DFT results

Ag2CdO4 in P-1 by r2SCAN => volume 14.8 Å³ per atom
LiMnFeCl6 in Pnn2 by r2SCAN+U => theoretical least direct gap 1.56 eV
RbMgSb in P-6m2 by r2SCAN+rVV10 => energy of formation -0.59 eV per atom
RbMnO2 in P2_1/m by r2SCAN+U+rVV10 => theoretical least direct gap 2.49 eV
infinite-layer SrFeO2 in P4/mmm by HSE06 => largest atomic moment 3.41 μB, magnetisation 0.00 T, lead of parallel spins over the best other order -132 meV per magnetic atom [experiment: ordered moment 3.6 μB (for Fe, at 10 K, by neutron diffraction, on a powder)]
FeCr3S6 in P31m by r2SCAN => volume 18.4 Å³ per atom
Bi2O2(SeO3) in Cmc21 by r2SCAN => volume 15.4 Å³ per atom [experiment: Bi2O2(SeO3) (Aem2): volume 15.91 Å³/atom (293 K, diffraction)]
Lu3PdZn2In3 in P-62m by r2SCAN => energy of formation -0.61 eV per atom
potassium magnesium orthovanadate in I-4 by r2SCAN => theoretical band gap 4.28 eV
Li2GeN2 in P-3m1 by HSE06 => theoretical band gap 3.99 eV
Y5Pd4 in Cmcm by r2SCAN => energy of formation -0.78 eV per atom
manganese(II) diarsenate in C2/m by r2SCAN+U+rVV10 => theoretical band gap 2.33 eV
Tl2SnF6 in P-3m1 by HSE06 => theoretical least direct gap 5.82 eV, density 6.56 g/cm³, energy above competing phases -40 meV/atom
LiMnS2 in I-42d by r2SCAN+rVV10 => volume 18.8 Å³ per atom
K2CuMoF6 in Fm-3m by r2SCAN => largest atomic moment 1.70 μB, magnetisation 0.00 T, lead of parallel spins over the best other order -1 meV per magnetic atom
Zn2TaN3 in Cmc2_1 by r2SCAN => density 7.78 g/cm³, energy above competing phases -107 meV/atom, cohesive energy 4.90 eV/atom